Computed values

ordered Sn0.0625Si0.4375Ge0.5 (P-4m2, No. 115) (under 6 GPa) was studied in PET-OMat-S (machine-learned potential), where its V/N equals 21.2 Å3/atom. BaB2S4 (Cc, No. 9) (biaxially strained by -1.2% in the (100) plane) was studied in GGA-PBEsol, where its V/N equals 20.5 Å3/atom. Experimentally, unstrained BaB2S4 (Cc) has a volume of 20.99 Å³/atom (diffraction). Cd4PtAuLi2 (R3m, No. 160) was studied in rSCAN, where its V/N equals 17.9 Å3/atom. germanium-IV (biaxially strained by -3% in the (111) plane) was studied in GGA-PBEsol, where its V/N equals 20.2 Å3/atom. When unstrained Ge (Fd-3m) is measured, the volume is 22.63 Å³/atom (diffraction).